Q: What does r²SCAN give for Hf3Co2Si3 [No. 63]?
A: The density is 10.22 g cm⁻³, the energy relative to the most stable decomposition products is 13 meV/atom, the atomization energy per atom is 6.16 eV/atom and the electronic DOS g(E_F) is 0.50 per eV per atom.

Q: What does r2SCAN+rVV10 give for a (0 0 1)-oriented CsHg3Bi surface [No. 63]?
A: The surface energy γ is 0.4 J/m2.

Task: estimate the HSE06 with spin-orbit coupling where it matters, over all directions result for Au2GeO3 [No. 19] (carriers: electrons).
Answer: average electron effective mass 1.45 m_0

Q: What does r2SCAN+DMFT at 600 K with a fixed double counting, paramagnetic, with an assumed rate for phonons give for MnCoB2 [No. 26]?
A: The DMFT-calculated specific electrical resistance at 600 K is 117 μΩ-cm.

Task: estimate the Ziman's formula (on r2SCAN's electron-phonon coupling, with PBEsol's spin-orbit correction) result for Nb5W [No. 65].
Answer: r2SCAN phonon-limited temperature coefficient of resistivity α at room temperature with any correction for spin-orbit coupling 0.359 % per K

Q: What does isotropic Eliashberg theory in r2SCAN give for Sr2CuGa [No. 160]?
A: The superconducting critical temperature T_c from the isotropic Eliashberg equations is 0.0 K.

Q: What does r²SCAN give for Sc6Mg2N [Fm-3m]?
A: The CIELAB a* − b* is -6.8.

Task: estimate the r2SCAN+rVV10 result for Na2CdS2 [No. 156].
Answer: magnetic moment 0.0 Bohr magnetons per atom

Task: estimate the r²SCAN result for Be2SnGeP4 [No. 82].
Answer: density 3.70 g cm⁻³, energy relative to the most stable decomposition products 14 meV/atom and atomization energy per atom 3.84 eV/atom

Q: What does HSE give for Ag2BeSiTe4 [No. 82]?
A: The theoretical electronic band gap is 1.7 eV.

Q: What does Boltzmann equation in r2SCAN+U, with Mg's mass set to 50.9 give for CaMgO2 [R-3m] (temperature: 300, mass of: Mg, mass: 50.9)?
A: The orientation-averaged phonon thermal conductivity at room temperature from the Boltzmann transport equation using r²SCAN+U and a modified mass for one element is 10.54 W/(m K), the lattice thermal conductivity along the most conductive direction at room temperature from the Boltzmann transport equation (r2SCAN+U, atomic mass of one element changed) is 10.73 W/(m K), the lattice thermal conductivity along the least conductive direction at room temperature (BTE, r2SCAN+U, atomic mass of one element modified) is 10.18 W/(m K), the κ_L,max/κ_L,min at room temperature with the mass of one element modified (r²SCAN+U, BTE) is 1.05, the isotopically pure κ_lat at room temperature (orientational average, phonon BTE, r²SCAN+U, mass substitution on one element) is 10.80 W/(m K) and the mean fractional linewidth ⟨Γ/ω⟩ at room temperature from the phonon BTE (r2SCAN+U, one element assigned a different mass) is 2.65 %.

Task: estimate the r²SCAN result for a (2 2 1)-oriented Ca2BiO4 surface [No. 55] (remark: perhaps lowered by a distortion).
Answer: surface energy γ 0.7 J/m2

Task: estimate the r²SCAN result for Sc2Ti3Ge4 [No. 14].
Answer: E_p,mid/E_p,max of the three principal plasma energies 0.91, α_sol (flat surface) 50 %, visible light transmittance of a film 10 nm thick 27 %, LSPR quality factor −ε′/ε″ (λ = 633 nm) 0.00, reflectivity at 633 nm 47 % and difference in reflectivity between polarization directions at a wavelength of 633 nm 1 points

Q: What does Boltzmann equation in r2SCAN+rVV10 give for Ga2GeSe [No. 122]?
A: The off-diagonal share of the lattice thermal conductivity at room temperature from r2SCAN Boltzmann transport is 1.75 %, the ratio of maximum to minimum directional lattice thermal conductivity at room temperature from the Boltzmann transport equation with the r2SCAN functional is 1.06, the r2SCAN BTE phonon thermal conductivity κ_ph in the direction of poorest heat conduction at room temperature is 10.20 W/(m K), the mean fractional phonon linewidth at room temperature from r²SCAN Boltzmann transport calculations is 1.10 %, the orientation-averaged phonon thermal conductivity at room temperature from r²SCAN Boltzmann transport calculations is 10.58 W/(m K) and the r²SCAN+rVV10 κ_l,avg at room temperature and grain size d = 20 nm is 2.93 W/(m K).

Task: estimate the r²SCAN result for Ti5Nb3 [No. 123].
Answer: volume 18 Å3/atom

Task: estimate the r²SCAN result for Al2Ge2O7 [P21/c].
Answer: B_0 133 GPa

Q: What does Boltzmann equation in r2SCAN give for Cu2CdSnSeS3 [No. 8]?
A: The off-diagonal share of κ_lat at room temperature with the r2SCAN meta-GGA is 2.04 %, the ratio of maximum to minimum directional lattice thermal conductivity at room temperature from the Boltzmann transport equation with the r2SCAN functional is 1.23, the r2SCAN BTE phonon thermal conductivity κ_ph in the direction of poorest heat conduction at room temperature is 4.72 W/(m K), the r2SCAN average phonon linewidth-to-frequency ratio at room temperature is 3.1 % and the orientation-averaged phonon thermal conductivity at room temperature from r²SCAN Boltzmann transport calculations is 5.17 W/(m K).

Task: estimate the r2SCAN+rVV10 result for a (1 0 5)-oriented scheelite zirconium orthogermanate surface.
Answer: surface energy γ 1.7 J/m2

Measurements on MgZn3Te4 (alloy, F-43m) find a band gap of 2.4 eV (UV-vis-NIR transmittance).
Task: estimate the HSE result for MgZn3Te4 [No. 121].
Answer: theoretical E_g^dir 2.46 eV and theoretical E_g^SOC 2.16 eV

Task: estimate the r²SCAN result for InAlP2 [No. 115].
Answer: κ_ph,a (300 K, r2SCAN BTE) 42.01 W/(m K), component of the lattice thermal conductivity tensor along b at room temperature (DFT-r2SCAN, BTE) 42.01 W/(m K), c-axis lattice thermal conductivity at room temperature from the Boltzmann transport equation with r2SCAN 28.47 W/(m K), Λ_50 at room temperature (phonon BTE, r2SCAN) 295.2 nm, isotopically pure average lattice thermal conductivity at room temperature (r2SCAN, BTE) 37.60 W/(m K) and 4-phonon to total scattering rate ratio for heat-carrying modes (phonon BTE, r2SCAN, 300 K) 7.6 %

When AlAs (F-43m) is measured, the formation enthalpy is -27.8 kcal/mol (298 K).
Task: estimate the r2SCAN+rVV10 result for zinc-blende aluminium arsenide.
Answer: formation energy -0.6 eV/atom

Q: What does r2SCAN+U give for Ag2MnV2O7 [No. 113] (remark: without LO-TO splitting)?
A: The highest-frequency Γ mode without LO–TO splitting is 895 cm⁻¹.

Task: estimate the r²SCAN result for Pt5Ag [No. 164].
Answer: formation energy 0.0 eV/atom

Task: estimate the r2SCAN+rVV10 result for the (201) surface of HfZr2N4 [Pnma] (remark: may be polar).
Answer: surface energy γ 2.2 J/m2